DFT results

Within PET-MAD-S 1.6 (machine-learned potential), NbV2P (space group No. 63) is found to have a ΔE_f of -0.8 eV/atom.

Ag (space group Im-3m) (+2.4% uniaxial strain along [001]) was studied in DFT (r2SCAN), where its volume per atom equals 17 Å³ per atom. In the lab, unstrained Ag (Fm-3m) shows a volume of 17.05 Å³/atom (293 K, diffraction).